r²SCAN+rVV10 run on VTi5ZrN7 (R3m) (remark: doubtful: it includes the strain energy of another functional's geometry) finished: formation enthalpy = -1.89 eV per atom
MS-PBEl run on rhombohedral calcium tantalum titanium oxide (Ca2TaTiO6) (R3) (remark: doubtful: it includes the strain energy of another functional's geometry) finished: formation enthalpy = -2.97 eV per atom
DFT (LDA) run on orthorhombic ordered PbSe0.5S1.5 (Pmc21) finished: formation enthalpy = -0.41 eV per atom
r²SCAN+D3(BJ) run on hexagonal tungsten vanadium sulfide (W3VS8) (P-6m2) (remark: doubtful: it includes the strain energy of another functional's geometry) finished: formation enthalpy = -1.04 eV per atom
MACE-MPA-0 (machine-learned potential) run on Mn3Ni (P-4m2) finished: formation enthalpy = -0.05 eV per atom
DFT-r2SCAN run on Ni2TlSe2 (I4/mmm) finished: formation enthalpy = -0.31 eV per atom
DFT-r2SCAN run on triclinic Au1 K1 O8 Se2 (P-1) (remark: doubtful: it includes the strain energy of another functional's geometry) finished: formation enthalpy = -0.78 eV per atom
WC run on Sn3Si3N8 (C2) (remark: doubtful: it includes the strain energy of another functional's geometry) finished: formation enthalpy = -0.37 eV per atom
mBEEF run on hexagonal Sc-Co-Al compound Sc3CoAl (P63/mmc) (remark: doubtful: it includes the strain energy of another functional's geometry) finished: formation enthalpy = -0.25 eV per atom
DFT-HSE06 run on SnGeBi4Se8, sheet (remark: doubtful: it includes the strain energy of another functional's geometry) finished: formation enthalpy = -0.32 eV per atom
DFT-PBEsol run on Cr6Al2GaB6 (C2/m) finished: formation enthalpy = -0.46 eV per atom
DFT-r2SCAN run on rhombohedral Al1 As5 B1 Ga3 (R3m) finished: formation enthalpy = -0.29 eV per atom
DFT-PBEsol run on tetragonal Mo-Cr compound Mo3Cr2 (P4/mmm) finished: formation enthalpy = 0.07 eV per atom
DFT-PBEsol run on MgWN2 (P63/mmc) finished: formation enthalpy = -1.07 eV per atom
optB86b-vdW run on monoclinic Fe-Co-Pt-Ni compound FeCo2Pt5Ni2 (P2/m) (remark: doubtful: it includes the strain energy of another functional's geometry) finished: formation enthalpy = -0.11 eV per atom
SevenNet-l3i5 (machine-learned potential) run on YCuO3 (R-3c) finished: formation enthalpy = -1.96 eV per atom
mBEEF run on orthorhombic ordered Sc0.625Ga0.375N (Cmm2) (remark: doubtful: it includes the strain energy of another functional's geometry) finished: formation enthalpy = -1.30 eV per atom
DFT-PBEsol run on monoclinic Hg1 K2 S1 Se3 Si1 (Cm) finished: formation enthalpy = -0.74 eV per atom
DFT-HSE06 run on trigonal Hg5 S1 Te5 Zn1 (P3m1) finished: formation enthalpy = -0.30 eV per atom
DFT-r2SCAN run on MgCdZn4Te6 (Cm) finished: formation enthalpy = -0.64 eV per atom
DFT-HSE06 run on HgIn4Sb4Te (R3m) (remark: doubtful: it includes the strain energy of another functional's geometry) finished: formation enthalpy = -0.24 eV per atom
rSCAN run on trigonal barium tin telluride (Ba2SnTe3) (P-3m1) (remark: doubtful: it includes the strain energy of another functional's geometry) finished: formation enthalpy = -1.41 eV per atom
DFT (LDA) run on trigonal hafnium zirconium tantalum selenide (HfZrTaSe6) (P3m1) (remark: doubtful: it includes the strain energy of another functional's geometry) finished: formation enthalpy = -1.15 eV per atom
r²SCAN+rVV10 run on rhombohedral Sc-Rh-Zn-Sn compound Sc2Rh4ZnSn (R-3m) finished: formation enthalpy = -0.93 eV per atom
DFT (LDA) run on Bi4S2TeSeCl4 (Cm) (remark: doubtful: it includes the strain energy of another functional's geometry) finished: formation enthalpy = -0.70 eV per atom
DFT (LDA) run on tetragonal manganese ruthenium zinc carbide (Mn2RuZnC) (P4/mmm) (remark: not the ground state) finished: formation enthalpy = 0.07 eV per atom
DFT-r2SCAN run on orthorhombic barium titanium oxide (BaTiO3) (Amm2) finished: formation enthalpy = -3.41 eV per atom; vs experimental value: BaTiO3 (P4mm): formation enthalpy -1660 kJ/mol, or -3.441 eV/atom (298 K, Barin's thermochemical tables)
r²SCAN+D3(BJ) run on tetragonal Rb-Cd-Bi compound RbCd4Bi3 (P4/mmm) (remark: doubtful: it includes the strain energy of another functional's geometry) finished: formation enthalpy = -0.14 eV per atom
PET-OMat-S (machine-learned potential) run on Cd2SnSTeSe (Cmcm) finished: formation enthalpy = -0.39 eV per atom
DFT-PBEsol run on LiTaRhTl (F-43m) finished: formation enthalpy = -0.15 eV per atom
SevenNet-0 (machine-learned potential) run on rhombohedral F2 H1 Li1 (R-3m) finished: formation enthalpy = -2.30 eV per atom; vs experimental value: formation enthalpy -225.22 kcal/mol (298 K)
r²SCAN+D3(BJ) run on trigonal S2 Se2 Ta1 W1 (P-3m1) finished: formation enthalpy = -0.94 eV per atom